Calculated properties

Ga2AlP3 (P3m1, No. 156) (-1% (11-20) biaxial strain) was studied in GGA-PBE, where its lattice constant a equals 3.870 Å, its lattice constant c equals 9.438 Å, its density equals 3.492 g/cm³, its mean distance to the nearest neighbour equals 2.365 Å, its shortest distance from Ga to its first shell of neighbours equals 2.365 Å and its longest distance from Ga to its first shell of neighbours equals 2.380 Å.

Within r2SCAN+rVV10, PtNi3Ge4 (Pm, No. 6) is found to have a density of states within about 0.2 eV of the Fermi level of 0.304 states/eV per atom.

Within GGA-PBE, NbAs (I41md) (-3% biaxial strain in the (100) plane) is found to have a volume of 17.2 Å³ per atom. Experimentally, unstrained NbAs (I41md) has a volume of 17.39 Å³/atom (diffraction).

Within PBE+D3(BJ), VPtSSe3 (P3m1) (-4.5% biaxial strain in the (0001) plane) is found to have a strain normal to the (0001) plane of 7.279 %.

Within DFT-LDA, Ga2Sb3N4As (Imm2, No. 44) is found to have a volume of 16.6 Å³ per atom.

Within SevenNet-l3i5 (machine-learned potential), Zn3Se2Te (Imm2) is found to have a lowest optical phonon at the zone centre (negative if imaginary) of 52.79 cm⁻¹.

GaAl4BN6 (Cm, No. 8) (at a pressure of 3 GPa) was studied in PET-OMat-S (machine-learned potential), where its volume equals 9.9 Å³ per atom.

Within MACE-MPA-0 (machine-learned potential), RbBiTe2 (P6_3/mmc, No. 194) (remark: without LO-TO splitting) is found to have a highest zone-center phonon of 154 cm⁻¹.

Within LAK, BiSbS3 (R3m, No. 160) (uniaxially strained by +3% along [1-100], zero transverse strain) is found to have a calculated band gap of 0.83 eV.

HgCdTe2 (R-3m) was studied in GGA-PBE, where its density of states within about 0.2 eV of the Fermi level equals 0.518 states/eV per atom and its mean Fermi velocity equals 6.480 10⁵ m/s.

Ga2BAl3N6 (P31m, No. 157) ((0001) plane strained biaxially by +2%, remaining dimensions unchanged) was studied in PET-OMAD-S (machine-learned potential), where its energy relative to the unstrained cell equals 12.76 meV/atom and its mean in-plane stress, positive in tension equals 9.818 GPa.

Within rSCAN, aluminum orthoniobate (P-4m2, No. 115) (in the unit cell of ScNbO4) is found to have a hole mass (harmonic mean over directions) of 1.040 m_e.

Si4Ge2CSn (P3m1, No. 156) (P3m1-ordered, unlike-pair fraction 31%) was studied in GGA-PBEsol, where its density of states within about 0.4 eV of the Fermi level equals 0.182 states/eV per atom.

NaLaSn2O6 (I-42m, No. 121) was studied in SevenNet-l3i5 (machine-learned potential), where its lowest optical phonon at the zone centre (negative if imaginary) equals -137.2 cm⁻¹.

Within GGA-PBEsol, titanium(IV) oxide (P3_221, No. 154) is found to have a shear modulus (Hill average) of 13.07 GPa, a Young's modulus (Hill average) of 36.08 GPa, an elastic constant C11 of 73.85 GPa, an elastic constant C12 of 34.46 GPa and an elastic constant C13 of 40.33 GPa. As measured, TiO2 (rutile, P42/mnm) has a shear modulus of 111 GPa. As measured, TiO2 (tetragonal) has a Young's modulus of 283 GPa.

ordered In0.5Ga0.5AlSe3 (Cm, No. 8) (+2.4% (001) biaxial strain) was studied in DFT-LDA, where its volume equals 27.5 Å³ per atom.

NaAgO (I4/mmm, No. 139) was studied in r2SCAN meta-GGA, where its density equals 4.790 g/cm³, its mean distance to the nearest neighbour equals 2.148 Å, its lattice constant a equals 9.415 Å, its lattice constant c equals 4.594 Å and its mean distance from the Na site to its 4 nearest neighbours equals 2.325 Å. Experiment gives it a = 9.52, c = 4.617 Å (diffraction).

Within revPBE, GeTi2VO8 (Cmm2, No. 35) (in the unit cell of HfTi2VO8) is found to have a magnetic moment of 0.08 μB per atom.

Within vdW-DF-cx, HfVO4 (P-4m2, No. 115) (remark: doubtful: it includes the strain energy of another functional's geometry) is found to have a formation energy of -2.97 eV per atom.

Within r2SCAN meta-GGA, ordered AgTa0.5Nb0.5O3 (R3, No. 146) (+1.6% (11-20) biaxial strain) (remark: doubtful) is found to have a hole mass (harmonic mean over directions) of 1.902 m_e.

Within r2SCAN meta-GGA, LiInTe2 (P4/mmm) (remark: doubtful) is found to have a density of states within about 0.4 eV of the Fermi level of 0.403 states/eV per atom.

GeSi2N4 (Cc, No. 9) was studied in GGA-PBE, where its shortest distance from Si to its first shell of neighbours equals 1.728 Å and its longest distance from Si to its first shell of neighbours equals 1.786 Å.

A nanosheet of BiSbTe3 was studied in HSE06@PBE, where its ionization energy equals 5.31 eV.

Within GGA-PBEsol, TiNb3Li4 (Im-3m, No. 229) (-1% (111) biaxial strain) (remark: without LO-TO splitting) is found to have a highest zone-center phonon of 496 cm⁻¹.